Cs2TiCl6 (space group Fm-3m) (at 1.5 GPa) was studied in GGA-PBEsol (remark: without LO-TO splitting), where its highest phonon wavenumber at q = 0 (without LO–TO splitting) equals 332 cm^-1.

In the lab, unstrained ZnO (P63mc) shows a volume of 11.90 Å³/atom (293 K, diffraction). wurtzite ZnO (space group P63mc) (+1% uniaxial strain along [11-20]) was studied in PET-MAD-S 1.6 (machine-learned potential), where its mean atomic volume equals 11.8 A^3/atom.

Within GGA-PBEsol, an ultrathin sheet of MnBiSbSe4 is found to have a largest atomic spin magnetic moment of 4.149 μ_B.

ordered Si1.5Ge0.5C (space group #44) was studied in rev-vdW-DF2, where its E_f equals 0.10 eV/atom.

Within GGA-PBE, an ultrathin sheet of tungsten(IV) sulfide (uniaxially strained in-plane by +2%, normal to a shortest lattice vector, remaining dimensions unchanged) is found to have a calculated minimum vertical band gap of 1.818 eV.

Within PBE+D3(BJ), a sheet of PbI2 is found to have an ionization potential of 6.39 eV.

WSSe (space group #160) was studied in PBE+D3(BJ), where its mean atomic volume equals 18.5 A^3/atom.

Within GGA-PBEsol, strontium zirconium titanium oxide (Sr2ZrTiO6) (space group #38) is found to have a length of lattice vector a of 7.930 Å, a b lattice parameter of 5.724 Å, a lattice parameter c of 5.792 Å, a density ρ of 5.184 g/cc and a mean distance to the closest neighbouring atom of 2.056 Å.

TaSi2C3 (space group #44) (biaxially strained by +3% in the (001) plane) was studied in rev-vdW-DF2, where its mean atomic volume equals 12.0 A^3/atom.

the Ru-Ir compound RuIr (space group #156) was studied in GGA-PBEsol, where its density ρ equals 17.78 g/cc, its mean distance to the closest neighbouring atom equals 2.641 Å, its length of lattice vector a equals 2.710 Å, its lattice parameter c equals 17.23 Å and its average of the 12 shortest interatomic distances from the Ir site equals 2.694 Å.

Experimentally, unstrained SiO2 (P42/mnm) has an optical gap of 8.75 eV (single crystal, 290 K, optical absorption threshold). low quartz (silicon(IV) oxide) (under biaxial strain of +2.4% in the (10-10) plane, other dimensions fixed) was studied in AM05, where its calculated minimum vertical band gap equals 5.750 eV.

In7AlP7As (space group #6) (biaxially strained by +1.5% in the (001) plane) was studied in HSE06@PBE, where its calculated minimum vertical band gap equals 1.185 eV.